Calculated properties

Crystal & Space group & System & Functional & Remark & Result & experiment \\
\hline
CaZnO₂ & Pmmn, orthorhombic & - & MACE-MPA-0 (machine-learned potential) & - & average volume per atom 12.1 A^3/atom & - \\
YCuTe₂ & C2/m, monoclinic & - & HSE & - & average of the 2 shortest interatomic distances from the Te site 2.641 Å & - \\
YGe & P6₃/mmc, hexagonal & started as NiAs type & HSE & doubtful: it includes the strain energy of another functional's geometry & relative total energy (Cmcm phase taken as zero) 372.7 meV per atom & - \\
NdAgIn₃ & I4mm, tetragonal & - & PET-OMat-S (machine-learned potential) & - & lowest zone-center optical phonon frequency (negative if imaginary) 40.78 cm^-1 & - \\
ordered Al₀.₆₂₅Ga₀.₃₇₅N & C222, orthorhombic & - & TASK & doubtful & orientationally averaged effective hole mass (harmonic average) 0.592 m₀ & - \\
plutonium(III) iodide (PuI₃) & - & nanosheet & HSE & - & largest local magnetic moment (spin contribution) 5.022 μB & - \\
ZnV₂S₆ & C2/m, monoclinic & - & r2SCAN+D3(BJ) & doubtful & DOS within ~0.2 eV of EF 0.483 states/eV per atom & - \\
Sr2N2S & C2/c & on the lattice of Ca2N2S & GGA-PBEsol & - & computed band gap Eg 0.00 eV & - \\
Al₆N₄PAs & P3m1, trigonal & - & r²SCAN & - & average volume per atom 13.5 A^3/atom & - \\
platinum (Pt) & - & -2.4% uniaxial strain along [001] & r²SCAN & - & DOS within ~0.2 eV of EF 1.743 states/eV per atom; average band velocity magnitude at EF 4.297 10⁵ m/s; total energy per atom referenced to zero strain 2.333 meV per atom; σ (uniaxial, tension positive) -2.429 GPa & - \\
Sc₂VPO₈ & I4̄m2, tetragonal & at 3 GPa & LAK & - & orientationally averaged effective hole mass (harmonic average) 4.974 m₀ & - \\
Cr₃PtAu₄ & P2/m, monoclinic & +1.2% uniaxial strain along [100] & r²SCAN & - & magnetization M 0.00 μB per atom & - \\
Ca₂HfTiO₆ & I4/m, tetragonal & at 6 GPa & HSE & - & computed band gap Eg 4.69 eV & - \\
BaCo6Ni3As5 & P63/mmc & - & GGA-PBE & - & computed band gap on the k-point mesh, which may exceed the true gap (0 if below 0.1 eV) 0.00 eV & - \\
Y₄IrTe₃ & Cmmm, orthorhombic & P2/m order & optB88-vdW & doubtful: a label or description may not fit the structure that was computed & DOS within ~0.4 eV of EF 0.644 states/eV per atom; energy difference ΔE with respect to the Cmmm ordered configuration 0.000 meV per atom & - \\
Hg₂GeSiAs₄ & Aem2, orthorhombic & - & GGA-PBEsol & - & crystal density 6.705 g cm⁻³; average nearest-neighbour interatomic distance 2.447 Å; a-axis lattice constant 8.297 Å; lattice constant b 8.298 Å; lattice parameter c 11.53 Å & - \\
MnIrCoGe & F-43m & - & MS0 & - & DOS within ~0.2 eV of EF 0.261 states/eV per atom; average band velocity magnitude at EF 5.696 10⁵ m/s; spin polarisation in the vicinity of the Fermi level 98.14 %; largest local magnetic moment (spin contribution) 3.400 μB & - \\
W₃Co₂Al₃ & P6̄2m, hexagonal & - & GGA-PBEsol & - & lowest zone-center optical phonon frequency (negative if imaginary) 87.26 cm^-1 & - \\
double perovskite Ca₂CoTeO₆ & - & spins alternating (001) planes & N12 & - & computed band gap Eg 0.36 eV & - \\
WPd₆Ga & P4/mmm, tetragonal & +2% biaxial strain in the (100) plane, other dimensions held & TM & - & DOS within ~0.2 eV of EF 0.738 states/eV per atom & - \\
Ni5AgCu4Sn2 & Cm & - & SOGGA & - & DOS within ~0.4 eV of EF 0.551 states/eV per atom & - \\
B2 CoFe & - & -0.8% uniaxial strain along [001] & r²SCAN & - & σ (uniaxial, tension positive) -1.654 GPa & - \\
Na2AuGaF6 & C2/m & +0.5% biaxial strain in the (100) plane & WC & - & computed band gap Eg 2.88 eV & - \\
Hf₅Tl₂N₃ & R3̄m, rhombohedral & - & r²SCAN & - & average volume per atom 15.7 A^3/atom & - \\
Na₂SrSe₂ & P3̄m1, trigonal & -1% biaxial strain in the (11-20) plane & HSE06+BSE & - & 589 nm refractive index with excitonic contributions included 2.473 & - \\
Nb5WCo4 & P4/mmm & +0.75% uniaxial strain along [001] & GGA-PBEsol & - & average volume per atom 14.4 A^3/atom & - \\
ZrRu5Si4 & P4/mmm & +1.12% shear strain between [001] and [100] & HSE & - & computed band gap Eg 0.00 eV & - \\
B2 scandium monoantimonide & - & - & RPA@r2SCAN & - & E_f -0.66 eV atom⁻¹ & ScSb (Fm-3m): formation enthalpy -224 kJ/mol, or -1.161 eV/atom (298 K, direct synthesis calorimetry) \\
Cd4MgHgSe4Te2 & Pmm2 & at 4.5 GPa & r2SCAN0+SOC & - & computed min. direct gap 2.051 eV & - \\
Sn₂CSi₅ & Cmm2, orthorhombic & - & r²SCAN & - & E_f 0.35 eV atom⁻¹ & - \\
AuSn₄P₂ & C2/m, monoclinic & - & r2SCAN+SOC & - & DOS within ~0.2 eV of EF 0.292 states/eV per atom & - \\
YbPdAs & P6̄2m, hexagonal & at 6 GPa & TASK & 4f levels left out & computed band gap Eg 0.00 eV & - \\